Simulation summary

MnLiTl2H6 (space group No. 164), 2 GPa | LDA | net magnetization 0.20 μB per atom
ordered MgPbS0.5Se1.5 (space group No. 156) | MS1 | enthalpy of formation -0.84 eV/atom
Fe4MoV5 (space group No. 123) | PBEsol | V/N 12.0 Å³/atom
C2H6S2 (space group P212121) | r²SCAN+D3(BJ) | electron effective mass 1.46 m₀
FeSb2O6 (space group No. 136) | r²SCAN | enthalpy of formation -1.63 eV/atom
NbTiMoS6 (space group P3m1), +2% biaxial strain in the (0001) plane, other dimensions held | rVV10 | E(ε) − E(0) 10.65 meV per atom | mean in-plane stress (negative in compression) 4.254 GPa
Bi4CoFe4 (space group No. 87), lattice fixed to that of Fe4CoSb4 | PBEsol | net magnetization 1.05 μB per atom
WMoTe4 (space group Amm2) | TM (remark: doubtful) | directional harmonic mean hole mass ⟨1/m_h*⟩⁻¹ 1.569 m₀
bcc Sn, 1.5 GPa | mBEEF | V/N 25.2 Å³/atom; vs measured: Sn (I41/amd) at ambient pressure: volume = 27.05 Å³/atom (diffraction)
monoclinic BiBaO3 (space group No. 12), ε_[001] = -1.5%, uniaxial | PET-OMat-S (machine-learned potential) | V/N 17.2 Å³/atom; vs measured: unstrained BiBaO3 (C2/m): volume = 16.51 Å³/atom (diffraction)
Mn3VTe8 (space group No. 166) | BEEF-vdW | net magnetization 0.86 μB per atom
PbGe2SSe2 (space group P3m1) | PET-MAD-S 1.6 (machine-learned potential) | K_0 36 GPa
ordered Ta1.25Nb0.75MnIn (space group No. 107) | HSE06 | calculated electronic band gap 0.00 eV
HgLi2SiSe4 (space group No. 5) | HISS (remark: doubtful: it includes the strain energy of another functional's geometry) | total energy with respect to the I-42m-ordered phase -7.620 meV per atom
CuInTe2 (space group I-42d), -0.75% uniaxial strain along [001] | r²SCAN0 | calculated minimum direct band gap 1.863 eV; vs measured: unstrained CuInTe2 (chalcopyrite, I-42d): band gap = 0.95 eV (298 K)
ordered SrMn2Si1.5Ge0.5 (space group No. 38) | PBEsol | V/N 17.2 Å³/atom
FeIrYB2 (space group No. 119) | r²SCAN | electronic DOS in a window of about ±0.2 eV centered on the Fermi energy 0.356 states/eV per atom
FePd2Ni (space group I4/mmm) | r²SCAN | electronic DOS in a window of about ±0.2 eV centered on the Fermi energy 0.913 states/eV per atom | Fermi velocity averaged over the Fermi surface 2.747 10⁵ m/s | spin polarization near the Fermi level -69.55 % | maximum spin magnetic moment on a single atom 3.375 Bohr magnetons
AlNiRu2 (space group No. 225), (001) plane strained biaxially by -0.5% | r²SCAN | crystal density 9.423 g/cm3 | mean NN distance 2.544 Å | shortest center-to-vertex distance in the Ni coordination polyhedron 2.544 Å | maximum first-shell bond length around nickel 2.544 Å | lattice strain Δd/d_0 of the (001) planes 0.661 %
SrPtGa2Si (space group I4mm), at 5 GPa | PET-MAD-S 1.6 (machine-learned potential) | V/N 18.7 Å³/atom
Pb3P2Se6 (space group No. 147), uniaxial [1-100] strain of +2%, laterally clamped | MS1 | calculated electronic band gap 1.01 eV
TaScSr2O6 (space group No. 123) | r²SCAN (remark: doubtful) | electron effective mass 0.46 m₀
SnIn3Co2Cu2 (space group No. 25) | r²SCAN (remark: doubtful: the result may have an error that comes from the set-up or the analysis) | mean radius of the first coordination shell around the cobalt site 2.752 Å
Hf2VSe6 (space group No. 162) | r²SCAN+rVV10+SOC | calculated electronic band gap 0.00 eV